DFT results

r2SCAN+SOC predicts that rhombohedral Ti2GeN (space group R-3m) has a calculated bandgap of 0.00 eV.

HSE06 hybrid DFT predicts that the (110) surface of wolframite-type ScNbO4 (space group P2/c) (7.3 Å film) has a calculated minimum direct band gap of 4.612 eV. As measured, bulk ScNbO4 (monoclinic wolframite-type, P2/c) has a band gap of 4.8 eV (powder, UV-vis diffuse reflectance).

HSE06 hybrid DFT predicts that a neutral vacant O site in cubic CaCu6O8 (space group Fm-3m) (calculated in a cell of 30 atoms) has a density of electronic states g(E) within roughly 0.4 eV on either side of the Fermi level of 0.309 states/eV per atom.

r2SCAN+SOC gives tetragonal TaMoN (space group P4/nmm) (remark: doubtful: it includes the strain energy of another functional's geometry) a formation enthalpy of -0.88 eV per atom.

SOGGA gives the (110) surface of tetragonal Nb4RhPt3 (space group P4/mmm) (9.9 Å thick film) a density of electronic states g(E) within roughly 0.2 eV on either side of the Fermi level of 0.929 states/eV per atom.

HSE06 hybrid DFT predicts that a neutral C vacancy (next to 3 Ge and 1 Si) in GeSi7C2 (space group R3m) (30-atom cell, from the pure elements) (remark: doubtful: it includes the strain energy of another functional's geometry) has a formation energy of 0.26 eV.

HSE06+D3 gives a sheet of WSTe (space group Pmma) (2 layers) an ionization potential (IP) of 5.24 eV.

DFT (PBEsol) predicts that the (101) surface of Tl2SeBr6 (space group I4/m) (11.8 Å film) has an electron affinity of 4.81 eV.

r2SCAN+D3(BJ) gives a P substitutional on Te (site 3 of 3) in trigonal Hf2TiSe3Te3 (space group P3m1) (1/12 substitution) a cell parameter a of 3.777 Å, a lattice parameter c of 19.40 Å, an average distance from the dopant site to its 3 nearest neighbors of 2.404 Å and a relative variation of the volume per atom of -0.892 %.

vdW-DF3-opt2 predicts that rhombohedral Y4Ru2Ag (space group R-3m) (remark: doubtful: it includes the strain energy of another functional's geometry) has a formation enthalpy of -0.33 eV per atom.

r2SCAN meta-GGA gives Zr substituting for La in LaRuFeP2 (space group I-4m2) (1 in 5) a density of electronic states g(E) within roughly 0.4 eV on either side of the Fermi level of 0.527 states/eV per atom.

r2SCAN meta-GGA predicts that Ge substituting for Al (next to 2 Co, 2 Ni and 4 Pt) in CoPt3Ni2Al6 (space group C2/m) (1 in 12) (remark: not the ground state) has a substitutional energy of 1.94 eV.

HSE06+D3(BJ) predicts that monoclinic HfTaSnSe6 (space group Cm) has a calculated bandgap of 0.00 eV.

vdW-DF-C09 predicts that the (001) surface of triclinic ZnVO3 (space group P-1) (5.0 Å thick film) (remark: doubtful: it includes the strain energy of another functional's geometry) has a γ_surf of 0.67 J m-2.

TM gives a Ta substitutional on vanadium in hexagonal V2GaC (space group P6_3/mmc) (with 6.25% tantalum) a density of electronic states g(E) within roughly 0.4 eV on either side of the Fermi level of 0.558 states/eV per atom.

r2SCAN meta-GGA predicts that rhombohedral LaBiPbSnO6 (space group R3) has an elastic tensor component C44 of 28.99 GPa, a polycrystalline Poisson's ratio ν (Hill average) of 0.350, a vL (polycrystal) of 3.867 km/s, a transverse elastic wave velocity in the polycrystal of 1.857 km/s and an elastic Debye temperature θD of 248.7 K.

HSE06 hybrid DFT gives the (110) surface of monoclinic HfV2O6 (space group C2/m) (12.9 Å thick film) an electron affinity of 3.89 eV.

DFT (PBEsol) predicts that trigonal MgCd3Se3Te (space group P3m1) has an elastic tensor component C13 of 33.44 GPa, an elastic tensor component C33 of 72.27 GPa, an elastic tensor component C44 of 11.89 GPa, a polycrystalline Poisson's ratio ν (Hill average) of 0.364, a vL (polycrystal) of 3.561 km/s and a transverse elastic wave velocity in the polycrystal of 1.648 km/s.

vdW-DF-C09 predicts that a neutral vacant In site in rhombohedral Mg3Ni2In2 (space group R-3m) (calculated in a cell of 28 atoms) has a density of electronic states g(E) within roughly 0.4 eV on either side of the Fermi level of 0.419 states/eV per atom.

r2SCAN+rVV10 predicts that Ir substituting for Zn (site 5 of 8) in ZnS (space group P3m1) (1 in 24) has a net spin magnetic moment per cell of 3 Bohr magnetons.

r2SCAN meta-GGA gives monoclinic Ga3Al2As3Sb2 (space group Cm) a cell parameter a of 13.73 Å, a lattice constant b of 4.146 Å and a lattice parameter c of 10.15 Å.

MS0 gives tetragonal Ti4MnAu3 (space group P4/mmm) a density of electronic states g(E) within roughly 0.4 eV on either side of the Fermi level of 0.676 states/eV per atom, a degree of spin polarisation around EF of 2.06 % and a largest atomic spin magnetic moment of 0.702 Bohr magnetons.

DFT (PBEsol) predicts that monoclinic Mg2YGa4 (space group C2/c) has a wavenumber of the lowest-lying optical phonon at the Brillouin zone centre (negative if imaginary) of 41.70 cm^-1.

optB86b-vdW predicts that a neutral Ni-on-Ga antisite in hexagonal CaNi2Ga (space group P6_3/mmc) (vs. pure elements, 32 atoms/cell) (remark: doubtful: it includes the strain energy of another functional's geometry) has a formation energy of 1.17 eV.